* FeCo2Pt2Pd3 in P4/nmm, 2 + 2 superlattice: SOGGA energy of formation -0.02 eV/atom
* NaLiTi2S4 in P21/m, 2 + 2 superlattice: HSE06 volume 16.8 Å³/atom
* Hf2FeIr in Fm-3m: LAK energy of formation -0.64 eV/atom
* WPtCu in P4/nmm: r2SCAN lattice constant a 2.757 Å, lattice constant c 11.23 Å, density 17.21 g/cm³, mean distance to the nearest neighbour 2.631 Å, mean distance from Cu to its 12 nearest neighbours 2.639 Å
* LiRuNiGa in F-43m: HSE06 density of states within about 0.4 eV of the Fermi level 0.473 states/eV per atom
* AlB2-type hafnium diboride: PBEsol density of states within about 0.4 eV of the Fermi level 0.097 states/eV per atom, shear modulus (Hill average) 255.1 GPa, Young's modulus (Hill average) 577.7 GPa, elastic constant C11 622.0 GPa, elastic constant C12 67.29 GPa, elastic constant C13 129.4 GPa; vs experimental value: shear modulus 228 GPa, Young's modulus 500 GPa (polycrystal)
* NaAlTe2 in P-3m1: vdW-DF2 hole mass (harmonic mean over directions) 0.423 m_e
* FrKAgAuTe2 in P-3m1, 2 + 2 superlattice: PET-MAD-S 1.6 (machine-learned potential) elastic constant C44 9.88 GPa, Poisson's ratio (Hill average) 0.286, longitudinal speed of sound in a polycrystal 2.603 km/s, transverse speed of sound in a polycrystal 1.425 km/s, elastic Debye temperature 144.5 K
* 3C-SiC in F-43m: HSE06 hole mass (harmonic mean over directions) 0.465 m_e; vs experimental value: hole mass 0.45 m_e (3C)
* TaMoRu2Si2 in Pmm2, 2 + 2 superlattice: mBEEF volume 14.0 Å³/atom
* MnPd4Ni3 in I4/mmm: PET-OMat-S (machine-learned potential) elastic constant C44 96.41 GPa, highest zone-centre vibration of the computed cell 237.8 cm⁻¹, Poisson's ratio (Hill average) 0.321, longitudinal speed of sound in a polycrystal 4.862 km/s, transverse speed of sound in a polycrystal 2.495 km/s, elastic Debye temperature 349.0 K
* Sr2FeCuO4 in Amm2, 1 + 1 superlattice: r²SCAN+rVV10 net moment 0.54 μB/atom
* Cr8InGa in P4/n, 2 + 2 superlattice: PBEsol volume 12.2 Å³/atom
* CsTlNiSe2 in Imm2: HSE06 density 6.181 g/cm³, mean distance to the nearest neighbour 2.754 Å, lattice constant a 3.610 Å, lattice constant b 8.218 Å, lattice constant c 10.03 Å, mean distance from Ni to its 4 nearest neighbours 2.374 Å
* Pb3SnO in Pm-3m: PBEsol energy of formation -0.32 eV/atom
* ζ′-Au5Sn: r2SCAN lattice constant a 5.130 Å, lattice constant c 14.52 Å, density 16.61 g/cm³, mean distance to the nearest neighbour 2.930 Å, mean distance from Au to its 12 nearest neighbours 2.962 Å; vs experimental value: a = 5.092, c = 14.333 Å (diffraction), density 16300 kg/m³ (ζ')
* HfZrNi2Si4 in P4mm: PBEsol+DMFT calculated band gap 0.00 eV
* NbRuCoAl in F-43m: HSE06 density of states within about 0.4 eV of the Fermi level 0.269 states/eV per atom, spin polarisation near the Fermi level 98.39 %, largest spin moment on one atom 1.511 μB
* LaYAs2Te2 in Pmc21, 1 + 1 superlattice: r2SCAN mean distance from La to its 9 nearest neighbours 3.260 Å
* ScTiRuCo in P4mm: TM density of states within about 0.4 eV of the Fermi level 0.418 states/eV per atom, spin polarisation near the Fermi level 32.53 %, largest spin moment on one atom 0.784 μB
* NbNi2 in Fd-3m: r2SCAN volume 12.7 Å³/atom
* BaSrMg6Ag4 in Pmmm, 1 + 1 superlattice: HSE06 calculated band gap 0.00 eV
* NiIrGe2 in P21/c, 2 + 2 superlattice: PBEsol volume 14.3 Å³/atom
* Gd4BiSbO4 in Pmmn, 2 + 2 superlattice: HSE06 density of states within about 0.4 eV of the Fermi level 0.109 states/eV per atom, spin polarisation near the Fermi level -1.21 %, largest spin moment on one atom 6.930 μB